Simulation summary

orthorhombic ZnSiN₂, In_Si, substitution level 1/8 by DD-RSH-CAM → calculated largest energy gap near the Fermi level 3.519 eV, calculated HOMO-LUMO energy gap ΔEHL 0.925 eV, net spin magnetic moment per cell 1 μ_B, largest local magnetic moment (spin contribution) 0.379 μ_B
Al₂PSb (#8) by GW (G₀W₀@r2SCAN) → calculated largest energy gap near the Fermi level 1.501 eV, calculated HOMO-LUMO energy gap ΔEHL 1.501 eV
MgCd2S3 (Cm), Zn substituting for Cd (site 4 of 4), 1 in 12 by RS-DDH → calculated largest energy gap near the Fermi level 3.316 eV, calculated HOMO-LUMO energy gap ΔEHL 3.316 eV
clinopyroxene MgGeO₃, P_O (site 2 of 3), substitution level 1/24 by HSE → calculated largest energy gap near the Fermi level 1.776 eV, calculated HOMO-LUMO energy gap ΔEHL 1.776 eV, net spin magnetic moment per cell 1 μ_B, largest local magnetic moment (spin contribution) 0.384 μ_B [measured: undoped MgGeO3 (Pbca): optical gap = 5.68 eV (polycrystal, 295 K, diffuse reflectance)]
InSb₅Te₉ (#156), neutral Va_Te (site 5 of 9), supercell of 45 atoms by PBEsol0 → calculated largest energy gap near the Fermi level 0.659 eV, calculated HOMO-LUMO energy gap ΔEHL 0.659 eV
Mg₂SnSiP₄ (#82), Bi_Sn, substitution level 1/8 by LC-ωPBE (remark: doubtful) → calculated largest energy gap near the Fermi level 4.513 eV
CaYAgS₃ (#12), Se_S (next to 4 Ag and 2 Y), substitution level 1/18 by HISS → calculated largest energy gap near the Fermi level 1.865 eV, calculated HOMO-LUMO energy gap ΔEHL 1.865 eV
Be₂CuGaTe₄ (#121) by r2SCAN0 → calculated largest energy gap near the Fermi level 2.446 eV, calculated HOMO-LUMO energy gap ΔEHL 2.446 eV